First-principles data

Heusler TiCu2In (Fm-3m); PET-OMAD-S (machine-learned potential); VRH shear modulus G: 43.70 GPa; aggregate Young's modulus Y (VRH): 117.4 GPa; C$_{11}$: 148.5 GPa; C$_{12}$: 113.2 GPa; C$_{44}$: 78.76 GPa; ν (Hill average): 0.343
Mg$_6$BiSb$_3$ (Cm, monoclinic); PBEsol; VRH shear modulus G: 18.59 GPa; aggregate Young's modulus Y (VRH): 48.91 GPa; max. Γ phonon freq. (computed cell): 286.5 cm^-1; energy of mixing ΔE$_{mix}$ (reference states: Mg$_3$Sb$_2$ and Mg$_3$Bi$_2$, both in space group P$\bar{3}$m1): 1.604 meV atom⁻¹; ν (Hill average): 0.315; longitudinal acoustic velocity (polycrystalline average): 3.888 km/s
CuIr (P4/mmm, tetragonal); PET-OMAD-S (machine-learned potential); VRH shear modulus G: 82.09 GPa; aggregate Young's modulus Y (VRH): 220.5 GPa; C$_{11}$: 358.2 GPa; C$_{12}$: 228.3 GPa; C$_{13}$: 177.7 GPa; C$_{33}$: 271.1 GPa
Al$_2$NP (R3m, rhombohedral); LDA; VRH shear modulus G: 55.63 GPa; aggregate Young's modulus Y (VRH): 144.2 GPa; C$_{11}$: 188.6 GPa; C$_{12}$: 67.80 GPa; C$_{13}$: 71.58 GPa; C$_{33}$: 281.6 GPa
Ti$_3$W$_3$Al$_2$ (R32, rhombohedral); EAM (force field); VRH shear modulus G: 62.28 GPa; aggregate Young's modulus Y (VRH): 167.5 GPa; C$_{11}$: 245.5 GPa; C$_{12}$: 121.6 GPa; C$_{13}$: 156.6 GPa; C$_{33}$: 266.5 GPa
AlBP$_2$ (R3m, rhombohedral), (11$\bar{2}$0)-plane biaxial strain: -0.5%; PBEsol; VRH shear modulus G: 72.50 GPa; aggregate Young's modulus Y (VRH): 178.7 GPa; strain energy: 0.753 meV atom⁻¹; average of the two in-plane principal stresses (tension taken as positive): -1.356 GPa; ν (Hill average): 0.233
spinel cadmium aluminate; PET-OMat-S (machine-learned potential); VRH shear modulus G: 72.38 GPa; aggregate Young's modulus Y (VRH): 191.4 GPa; C$_{11}$: 237.5 GPa; C$_{12}$: 150.2 GPa; C$_{44}$: 101.7 GPa; ν (Hill average): 0.322
SnPb$_3$Te$_4$ (Pm$\bar{3}$m, cubic); WC; VRH shear modulus G: 28.79 GPa; aggregate Young's modulus Y (VRH): 71.94 GPa; max. Γ phonon freq. (computed cell): 96.32 cm^-1; energy of mixing ΔE$_{mix}$ (reference states: PbTe and SnTe, both in space group Fm$\bar{3}$m): 4.195 meV atom⁻¹; ν (Hill average): 0.249; longitudinal acoustic velocity (polycrystalline average): 3.326 km/s
NiCu$_2$Zn (P4/mmm, tetragonal); PET-OMAD-S (machine-learned potential); VRH shear modulus G: 65.09 GPa; aggregate Young's modulus Y (VRH): 171.8 GPa; C$_{11}$: 205.8 GPa; C$_{12}$: 140.6 GPa; C$_{13}$: 130.1 GPa; C$_{33}$: 212.6 GPa
Li$_3$In$_2$ (R$\bar{3}$m, rhombohedral); PET-OMAD-S (machine-learned potential); VRH shear modulus G: 21.41 GPa; aggregate Young's modulus Y (VRH): 52.76 GPa; C$_{11}$: 77.71 GPa; C$_{12}$: 18.49 GPa; C$_{13}$: 5.98 GPa; C$_{33}$: 79.39 GPa
ordered Cd$_{0.75}$Hg$_{0.25}$S (P$\bar{4}$3m, cubic); PET-OMAD-S (machine-learned potential); VRH shear modulus G: 16.33 GPa; aggregate Young's modulus Y (VRH): 44.89 GPa; max. Γ phonon freq. (computed cell): 278.1 cm^-1; energy of mixing ΔE$_{mix}$ (reference states: HgS and CdS, both in space group F$\bar{4}$3m): 2.110 meV atom⁻¹; ν (Hill average): 0.375; longitudinal acoustic velocity (polycrystalline average): 3.829 km/s
ZrPd$_2$Si$_2$ (I4/mmm, tetragonal); PET-OMAD-S (machine-learned potential); VRH shear modulus G: 59.61 GPa; aggregate Young's modulus Y (VRH): 159.9 GPa; C$_{11}$: 212.6 GPa; C$_{12}$: 133.0 GPa; C$_{13}$: 137.9 GPa; C$_{33}$: 277.9 GPa
NiAgCu2 (I4/mmm); EAM (force field); VRH shear modulus G: 20.65 GPa; aggregate Young's modulus Y (VRH): 58.39 GPa; C$_{11}$: 123.7 GPa; C$_{12}$: 102.7 GPa; C$_{13}$: 111.7 GPa; C$_{33}$: 124.8 GPa
ordered Mo$_{0.25}$W$_{0.75}$ (Fm$\bar{3}$m, cubic); PET-OMAD-S (machine-learned potential); VRH shear modulus G: 112.8 GPa; aggregate Young's modulus Y (VRH): 299.2 GPa; max. Γ phonon freq. (computed cell): 212.2 cm^-1; mixing energy relative to Mo and W in the Im$\bar{3}$m structure: -2.333 meV atom⁻¹; ν (Hill average): 0.326; longitudinal acoustic velocity (polycrystalline average): 5.040 km/s
wurtzite silver bromide (P6$_3$mc, hexagonal); PBEsol; VRH shear modulus G: 3.93 GPa; aggregate Young's modulus Y (VRH): 11.38 GPa; C$_{11}$: 42.84 GPa; C$_{12}$: 35.48 GPa; C$_{13}$: 32.65 GPa; vs measured: AgBr (Fm-3m): Young's modulus = 25.3 GPa; AgBr (rocksalt, Fm-3m): shear modulus = 9 GPa
ordered Sn$_{0.5}$Ge$_{0.5}$O$_2$ (I4$_1$/a, tetragonal); PBEsol; VRH shear modulus G: 55.82 GPa; aggregate Young's modulus Y (VRH): 152.6 GPa; C$_{11}$: 374.3 GPa; C$_{12}$: 168.7 GPa; C$_{13}$: 123.2 GPa
Cu$_3$Al$_2$GaO$_6$ (C2/m, monoclinic); PBEsol; VRH shear modulus G: 74.84 GPa; aggregate Young's modulus Y (VRH): 196.8 GPa; max. Γ phonon freq. (computed cell): 737.1 cm^-1; energy of mixing ΔE$_{mix}$ (reference states: CuGaO$_2$ and CuAlO$_2$, both in space group R$\bar{3}$m): 5.408 meV atom⁻¹; ν (Hill average): 0.315; longitudinal acoustic velocity (polycrystalline average): 7.073 km/s
antifluorite beryllium carbide, (001)-plane biaxial strain: -1.6%; PBEsol; VRH shear modulus G: 255.8 GPa; aggregate Young's modulus Y (VRH): 560.1 GPa; strain energy: 7.469 meV atom⁻¹; average of the two in-plane principal stresses (tension taken as positive): -10.24 GPa; ν (Hill average): 0.095; vs measured: unstrained Be2C (Fm-3m): Young's modulus = 317 GPa, Poisson's ratio = 0.1
B2 rhodium aluminide (Pm$\bar{3}$m, cubic), under 6 GPa pressure; PET-OMAD-S (machine-learned potential); VRH shear modulus G: 110.4 GPa; aggregate Young's modulus Y (VRH): 283.3 GPa; C$_{11}$: 338.6 GPa; C$_{12}$: 157.7 GPa; C$_{44}$: 126.1 GPa; ν (Hill average): 0.283
geikielite (magnesium titanate) (R$\bar{3}$, rhombohedral); PBEsol; VRH shear modulus G: 89.96 GPa; aggregate Young's modulus Y (VRH): 230.4 GPa; C$_{11}$: 331.3 GPa; C$_{12}$: 144.6 GPa; C$_{13}$: 93.47 GPa
ε-titanium hydride (I4/mmm, tetragonal), under 12 GPa pressure; PET-OMAD-S (machine-learned potential); VRH shear modulus G: 33.98 GPa; aggregate Young's modulus Y (VRH): 95.93 GPa; C$_{11}$: 288.2 GPa; C$_{12}$: 127.9 GPa; C$_{13}$: 157.2 GPa; C$_{33}$: 191.9 GPa
calcite-type scandium borate; PET-OMAD-S (machine-learned potential); VRH shear modulus G: 77.30 GPa; aggregate Young's modulus Y (VRH): 200.8 GPa; C$_{11}$: 328.5 GPa; C$_{12}$: 130.7 GPa; C$_{13}$: 110.2 GPa; C$_{33}$: 196.8 GPa
TaWNb$_2$ (Fm$\bar{3}$m, cubic); PET-MAD-S 1.6 (machine-learned potential); VRH shear modulus G: 42.46 GPa; aggregate Young's modulus Y (VRH): 116.3 GPa; C$_{11}$: 191.2 GPa; C$_{12}$: 128.2 GPa; C$_{44}$: 51.87 GPa; ν (Hill average): 0.370
cubic indium phosphide (F$\bar{4}$3m, cubic); PBEsol; VRH shear modulus G: 32.28 GPa; aggregate Young's modulus Y (VRH): 83.45 GPa; C$_{11}$: 94.86 GPa; C$_{12}$: 53.16 GPa; C$_{44}$: 43.28 GPa; vs measured: shear modulus = 34 GPa, Young's modulus = 89 GPa, C11 = 102.2 GPa (single crystal, 298 K), C12 = 57.6 GPa (single crystal, 298 K), C44 = 46 GPa